Calculated properties

Ba2CuAl (R3m) / DFT-LDA / formation energy: -0.09 eV/atom
Ta3Mo2 (I4/mmm) / PBEsol+DMFT / largest lasting moment of a d shell in the paramagnet: 0.086 μB / largest instantaneous moment of a d shell: 1.718 μB / mass enhancement of the quasiparticles: 1.051
RbKCl2 (R-3m) / r²SCAN (remark: without LO-TO splitting) / highest zone-center phonon: 148 cm-1
Sc4As3S (Cmmm) / optB86b-vdW / density of states within about 0.2 eV of the Fermi level: 0.248 states/eV per atom
GeSi2 (I4_1/amd), uniaxial strain ε = +2% along [100] / GGA-PBEsol / energy relative to the unstrained cell: 3.715 meV/atom / uniaxial stress, positive in tension: 2.876 GPa
SiGe5 (P-4m2) / r²SCAN / formation energy: 0.01 eV/atom
CaSn4Se3S2 (Cm) / sX-LDA / calculated band gap: 0.53 eV
KLi2VO4 (I-42m) / GGA-PBEsol / calculated band gap: 3.79 eV
Zn2Sn2As3Sb (C2), -1.6% (001) biaxial strain / SG4 / volume: 25.9 Å³/atom
BaTaBiO6 (P312) / PET-MAD-S 1.6+D3(BJ) (machine-learned potential) / shear modulus (Hill average): 33.56 GPa / Young's modulus (Hill average): 89.11 GPa / elastic constant C11: 190.0 GPa / elastic constant C12: 105.7 GPa / elastic constant C13: 48.98 GPa / elastic constant C33: 85.43 GPa
Ti2CGe MAX phase (P6_3/mmc), ε_biax = +1.5% in the (10-10) plane, all other strains zero / r²SCAN / mean distance to the nearest neighbour: 2.287 Å / shortest distance from C to its first shell of neighbours: 2.126 Å / longest distance from C to its first shell of neighbours: 2.141 Å
Sn2MoSiO6 (R3) / rVV10 / formation energy: -1.90 eV/atom
TaNiP (P6_3/mmc), in the HfNiP lattice / r²SCAN / magnetic moment: 0.00 μB/atom
Ta3NbC2N2 (Pmm2) / GGA-PBEsol / volume: 11.0 Å³/atom
AgF (P63/mmc) / r²SCAN / volume: 14.2 Å³/atom [expt.: AgF (Fm-3m): volume = 14.89 Å³/atom (diffraction)]
InGaO3 (R3c), +0.75% (0001) biaxial strain / r²SCAN / energy relative to the unstrained cell: 1.608 meV/atom / mean in-plane stress, positive in tension: 3.105 GPa